Calculated properties

Compound & Space group & Case & Theory & Theoretical electronic band gap [eV] & measured \\
\hline
trigonal Mo2SSe2Te & P3m1 & +1.5% equibiaxial strain in (0001), other strain components zero & PBE0@PBE & 1.51 & - \\
GeSb2Se4 & I-4m2 & - & AM05 & 0.00 & - \\
trigonal CdZnTe2 & P3m1 & - & HSE06@PBE & 1.33 & - \\
monoclinic ZrTi2PdSi4 & Pm & +1.5% (010) biaxial strain & revPBE & 0.00 & - \\
trigonal NbPCl & P3m1 & - & vdW-DF2 & 0.00 & - \\
rhombohedral MgZnHfSnO6 & R3 & - & HSE06@PBE & 4.99 & - \\
tetragonal GeSnO2 & P4/nmm & - & rev-vdW-DF2 & 0.49 & - \\
CsGaS2-mC16 & - & +1.2% (001) biaxial strain & HSE06@PBE & 4.00 & - \\
InS (indium(II) sulfide) & - & isolated sheet & PBE+SOC & 1.67 & - \\
Al2PAs & P3m1 & -4.5% biaxial strain in the (11-20) plane, other dimensions held & HSE06@PBE & 1.71 & - \\
rhombohedral Ga3AlAs4 & R3m & - & hybrid DFT (HSE06) & 1.59 & Ga0.75Al0.25As (alloy, F-43m): band gap = 1.81 eV (film, 300 K, direct, reflectivity) \\
MgGePBi & R3m & at 8 GPa & PBE+D3(BJ) & 0.00 & - \\
orthorhombic Hf2ZrSiS8 & Pmm2 & pressurized to 4.5 GPa & DFT (LDA) & 0.32 & - \\
trigonal WCoSi & P3_112 & - & DFT (LDA) & 0.00 & - \\
Ga2Al3P5 & I-4m2 & at 3 GPa & hybrid DFT (HSE06) & 2.23 & - \\
t-zirconium(IV) oxide & - & -0.5% strain applied along the [001] axis & HSE06@PBE & 6.05 & unstrained ZrO2 (tetragonal, P42/nmc): band gap = 5.8 eV \\
rhombohedral MgZnO2 & R-3m & - & GW (G₀W₀@PBE) & 4.53 & Mg0.5Zn0.5O (alloy): band gap = 4.5 eV (film, metastable solid solution) \\
orthorhombic Ba2PbO4 (barium orthoplumbate) & Pbam & - & DFT (r2SCAN) & 1.61 & Ba2PbO4 (I4/mmm): optical gap = 1.45 eV (from a Tauc plot, at an unstated temperature, by diffuse reflectance, on a powder) \\
rhombohedral PbMg4SeTe4 & R3m & - & DFT (LDA) & 1.26 & - \\
monoclinic SnSSe & C2/m & -1% strain applied along the [010] axis & PBEsol0 & 1.96 & SnSSe (alloy, P-3m1): band gap = 1.59 eV (nanostructure, diffuse reflectance) \\
tetragonal Cs2ClBr & P4mm & - & DFT-PBEsol & 4.22 & - \\
trigonal GeSi5C6 & P3m1 & at the lattice parameters of SnSi5C6 & HSE06@PBE & 2.59 & - \\
hexagonal Sc3NSe3 & P-62m & +3% strain applied along the [11-20] axis & DFT (LDA) & 0.00 & - \\
trigonal In2AlAs3 & P3m1 & at the lattice parameters of In2AlP3 & HSE06@PBE & 1.58 & - \\
Cs2Al2SO3 & R-3m & - & PBE0@PBE & 5.41 & - \\
HfTi3Si4 & Pm & +2% uniaxial strain along [010] & revPBE & 0.00 & - \\
trigonal RhCuSbAs & P3m1 & - & DFT-PBE & 0.00 & - \\
trigonal CdZnSSe & P3m1 & - & AM05 & 1.12 & Cd0.5Zn0.5S0.5Se0.5 (wurtzite, P63mc): band gap = 2.43 eV (film, 300 K, optical transmission) \\
cubic K6MnCl8 & Fm-3m & - & DFT-PBE & 2.73 & - \\
rhombohedral NaBiS2 (sodium bismuth disulfide) & R-3m & +1.6% (0001) biaxial strain & DFT-PBE & 1.30 & NaBiS2 (alloy, Fm-3m): band gap = 1.4 eV (nanostructure, optical absorption) \\
tetragonal Mg2HfZrO6 & P4/mmm & - & HSE06@PBE & 2.10 & - \\
HfSi3O8 & P3m1 & on the lattice of GeSi3O8 & HSE06@PBE & 6.27 & - \\